rhombohedral chromium tribromide | BLYP (remark: it relaxed far from the starting structure) | Cr spin moment 2.83 μB [lab value: ordered moment = 2.83 μB (rhombohedral BiI3 type, for Cr, polarized neutron diffraction)]
hcp Tc (P63/mmc) | vdW-DF2 | compression modulus 248 GPa [lab value: bulk modulus = 281 GPa (hcp, polycrystal, 298 K)]